DFT results

RuSe2 in P63/mmc / DFT-HSE06 / calculated band gap Eg 0.00 eV; vs observed: RuSe2 (Pa-3): band gap 0.76 eV (single crystal, optical absorption)